Task: estimate the PBE+D3 result for the (001) surface of high-temperature clinoenstatite (MgSiO3) in C2/c (9.8 Å film) (remark: doubtful: it includes the strain energy of another functional's geometry).
Answer: E_surf 1.3 J/m2

Task: estimate the r2SCAN result for KAu₄Sn₂ in I4/mcm (remark: doubtful: it includes the strain energy of another functional's geometry).
Answer: formation energy -0.2 eV atom⁻¹

Q: What does PBE give for LaPd2Si2 in I4/mmm?
A: The length of lattice vector a is 4.307 Å, the c is 9.977 Å, the ρ is 7.318 g cm⁻³, the ⟨dNN⟩ is 2.624 Å and the shortest interatomic distance d_min is 2.412 Å.
In the lab, it shows a = 4.284, c = 9.862 Å (ThCr2Si2-type tetragonal, powder X-ray diffraction).

Q: What does PBEsol give for FeNiSi₂ in Pmn2₁ (remark: doubtful)?
A: The mean density of states in a window of roughly ±0.2 eV centred on EF is 0.156 states/eV per atom.

Task: estimate the r2SCAN result for Sn incorporated on the As sublattice (Sn(As)) (next to 4 In) in In₅AlP₄As₂ in P3m1 (1 in 8) (remark: doubtful: the moment doesn't fit the electron count, so bands are partly filled on this k-mesh).
Answer: net spin magnetization integrated over the cell 0.556 μ_B and highest spin magnetic moment among all atomic sites 0.136 μ_B

Task: estimate the PBEsol result for Sr₂PbBaHF₇ in Pm.
Answer: average distance from Sr to its 8 nearest neighbors 2.523 Å and average distance from Pb to its 8 nearest neighbors 2.569 Å

Q: What does SevenNet-0 (machine-learned potential) give for a neutral O monovacancy (V(O)) (next to 3 Mg and 1 Zn) in MgCdZnO₃ in P3m1 (36-atom cell, from the pure elements)?
A: The defect formation energy is 5.6 eV.

Task: estimate the PBE result for the (112̄0) facet of wurtzite indium mononitride (3.6 Å film).
Answer: electron affinity 4.4 eV
In the lab, InN (P63mc) shows an electron affinity of 5.8 eV (approximate).